{"compound": "TaMoS₃Te", "space_group": "P3m1", "system": "+2% biaxial strain in (0001), no Poisson relaxation", "method": "r²SCAN+rVV10", "remark": "doubtful: a missing or small moment may come from starting with too little spin, or none", "net magnetic moment [μB per atom]": 0.00}
{"compound": "Au₅Sn", "space_group": "C2", "observed": "Au5Sn (R32): band gap = 0 eV (a metal, no gap)", "method": "PBEsol", "calculated band gap [eV]": 0.00}
{"compound": "ScGaN₂", "space_group": "Cm", "method": "HISS", "remark": "without LO-TO splitting", "highest zone-center phonon frequency [cm⁻¹]": 747}
{"compound": "CaGaN", "space_group": "P4/nmm", "method": "HSE06", "density of states within about 0.2 eV of the Fermi level [states/eV per atom]": 0.116}
{"compound": "In₅N₂P₂As", "space_group": "R3m", "system": "(0001) plane strained biaxially by +1.6%", "method": "PET-MAD-S 1.6 (machine-learned potential)", "remark": "without LO-TO splitting", "highest zone-center phonon frequency [cm⁻¹]": 538}
{"compound": "SbNbO₄", "space_group": "Cmc2₁", "method": "HSE06", "highest zone-centre vibration of the computed cell [cm⁻¹]": 912.1}
{"compound": "CuBC₄N₄", "space_group": "P4̄3m", "system": "(111) plane strained biaxially by -2.4%", "method": "PBEsol+DMFT", "largest lasting moment of a d shell in the paramagnet [μB]": 0.000, "largest instantaneous moment of a d shell [μB]": 0.353}
{"compound": "La₄CuIn₃", "space_group": "Pmm2", "system": "under uniaxial strain of -1% in the [010] direction", "method": "PET-OMat-S (machine-learned potential)", "lowest optical phonon at the zone centre (negative if imaginary) [cm⁻¹]": 20.03}
{"compound": "tellurobismuthite (Bi₂Te₃)", "system": "under uniaxial strain of +1.5% in the [112̄0] direction", "observed": "unstrained Bi2Te3 (R-3m): volume = 33.95 Å³/atom (diffraction)", "method": "HSE06+D3(BJ)", "volume [Å³ per atom]": 32.5}
{"compound": "Cu₂GaAlO₄", "space_group": "P3̄m1", "system": "under 4 GPa pressure", "method": "r2SCAN", "lowest optical phonon at the zone centre (negative if imaginary) [cm⁻¹]": 17.96, "mean lattice thermal conductivity at 300 K [W/(m K)]": 46.23, "lattice thermal conductivity across the c axis at 300 K [W/(m K)]": 40.29, "lattice thermal conductivity along the c axis at 300 K [W/(m K)]": 58.12, "mean lattice thermal conductivity at 300 K with a single isotope of each element [W/(m K)]": 47.06}
{"compound": "La₂Rh₃Au", "space_group": "R3̄m", "method": "MACE-MPA-0 (machine-learned potential)", "bulk modulus [GPa]": 116}
{"compound": "GaAl₄N₅", "space_group": "R3m", "system": "under 4 GPa pressure", "method": "PBEsol", "volume [Å³ per atom]": 10.5}
{"compound": "Ag3SeF2", "space_group": "Immm", "method": "HISS", "remark": "doubtful: it relaxed to a cell whose proportions differ from the given one's by over 8%", "density of states within about 0.2 eV of the Fermi level [states/eV per atom]": 0.164}
{"compound": "α-GeTe", "space_group": "R3m", "observed": "a = 4.156, c = 10.663 Å (rhombohedral), density = 6.29 g/cm³ (rhombohedral, low-temperature, x-ray density)", "method": "HSE06", "lattice constant a [Å]": 4.179, "lattice constant c [Å]": 10.94, "density [g/cm³]": 6.028, "mean distance to the nearest neighbour [Å]": 2.814, "shortest distance from Ge to its first shell of neighbours [Å]": 2.814, "longest distance from Ge to its first shell of neighbours [Å]": 3.264}
{"compound": "Sn₃Se₄Te₂", "space_group": "C2/m", "method": "optPBE-vdW", "volume [Å³ per atom]": 30.0}
{"compound": "MnCoPtNi", "space_group": "Pmmm", "method": "LDA", "density of states within about 0.2 eV of the Fermi level [states/eV per atom]": 1.442, "mean Fermi velocity [10⁵ m/s]": 2.362, "spin polarisation near the Fermi level [%]": -2.25, "largest spin moment on one atom [μB]": 3.176}